Calculated properties

| Compound | Symmetry | System | Theory | Remark | Result | experimental value |
|---|---|---|---|---|---|---|
| CdZnCaTeO6 | R3 | - | DFT (r2SCAN) | - | hole mass (harmonic mean over directions) 2.973 m_e; energy of mixing from CaZn2TeO6 and CaCd2TeO6 in the R3 structure 34.85 meV/atom | - |
| Nb3Cu | P4/nmm | neutral Nb vacancy (next to 5 Cu and 4 Nb), 32-atom cell, Cu-rich | MACE-MPA-0 (machine-learned potential) | - | defect formation energy 2.18 eV | - |
| Ni5AuTe8 | I-4m2 | neutral tellurium-site vacancy (next to 1 Au and 3 Ni), 28-atom supercell, referenced to the pure elements | DFT (PBEsol) | - | defect formation energy 1.45 eV | - |
| Al2Ga3AsNP3 | C222_1 | - | DFT (r2SCAN) | - | energy of mixing from Ga3Al2N2P3 and Ga3Al2As2P3 in the I-4m2 structure -21.09 meV/atom | - |
| AlCdCuS3 | Cm | - | DFT (PBEsol) | - | volume 20.0 Å³/atom | - |
| AuAgBa2As2 | P-6m2 | neutral silver-site vacancy, 24-atom host supercell | hybrid DFT (HSE06) | - | density of states within about 0.4 eV of the Fermi level 0.177 states/eV per atom | - |
| (001)-oriented SrHN surface | Cmcm | t_film = 13.6 Å | HISS | doubtful: it includes the strain energy of another functional's geometry | surface energy 0.34 J/m2 | - |
| zirconium titanate | I4_1md | - | DFT (PBEsol) | - | calculated widest gap near the Fermi level 2.368 eV; calculated gap between filled and empty levels 2.368 eV | ZrTiO4 (alloy, Pbcn): band gap 3.65 eV (diffuse reflectance at room temperature) |
| Hg4BeSe3TeS | C2 | - | DFT (PBEsol) | - | energy of formation -0.23 eV/atom | - |
| GaIr3Sc2 | P-3m1 | indium substitutional on gallium, 1 of 6 replaced | r2SCAN+SOC | doubtful: it includes the strain energy of another functional's geometry | substitution energy 0.54 eV | - |
| (11-20)-oriented RhCoF6 surface | R-3 | t_film = 12.4 Å | r2SCAN+rVV10 | - | net moment 0.50 μB/atom | - |
| Mn2FeCo | Cm | - | DFT (PBEsol) | - | lattice constant a 8.854 Å; lattice constant b 2.432 Å; lattice constant c 4.249 Å; density 9.299 g/cm³; mean distance to the nearest neighbour 2.385 Å; mean distance from Co to its 12 nearest neighbours 2.421 Å | - |